Computed values

* ordered Mg0.25Zn0.75Se0.5Te0.5 (P3m1, no. 156), (0001) plane strained biaxially by -1.2%: vdW-DF2 average volume per atom 29.3 A^3/atom
* Zn2SiO4 (Cmc21): r²SCAN+D4 average volume per atom 8.9 A^3/atom; vs expt.: Zn2SiO4 (R-3): volume 12.52 Å³/atom (diffraction)
* MgSnPbTe3 (Imm2): DFT-PBEsol average volume per atom 30.3 A^3/atom
* ordered Rb0.5K0.5ZnSb (P-3m1, no. 164): DFT-PBEsol average volume per atom 31.2 A^3/atom
* MnCo2Pd (P4mm, no. 99): DFT-r2SCAN (remark: doubtful: it relaxed to a cell whose proportions differ from the given one's by over 8%) average volume per atom 13.0 A^3/atom
* ZrRuS (F-43m, no. 216): PET-OMat-S (machine-learned potential) average volume per atom 17.7 A^3/atom
* Ca2Rh3As (R-3m, no. 166), (0001) plane strained biaxially by +0.5%: DFT-PBEsol average volume per atom 17.2 A^3/atom
* LaPt2Mg2 (P4/mmm, no. 123): MS2 average volume per atom 21.0 A^3/atom
* Mg3SSe2 (Immm, no. 71): DFT (LDA) average volume per atom 18.7 A^3/atom
* CaZrGe2O7 (C2, no. 5): DFT-r2SCAN average volume per atom 13.4 A^3/atom
* rock-salt barium monoxide: DFT-HSE06 average volume per atom 21.1 A^3/atom
* Li2TlGaS4 (I-4, no. 82): DFT-PBEsol average volume per atom 21.5 A^3/atom
* ordered SrPdMnSi1.5Ge0.5 (C2, no. 5): HISS (remark: doubtful) average volume per atom 19.4 A^3/atom
* CsCuC2 (P4/mmm, no. 123): DFT-r2SCAN average volume per atom 28.2 A^3/atom
* open-framework elemental silicon (Si24): spline MEAM (force field) average volume per atom 21.0 A^3/atom; vs expt.: Si (Fd-3m): volume 20.02 Å³/atom (300 K, diffraction)
* PdAu3 (Fmmm, no. 69): r²SCAN+SOC average volume per atom 16.7 A^3/atom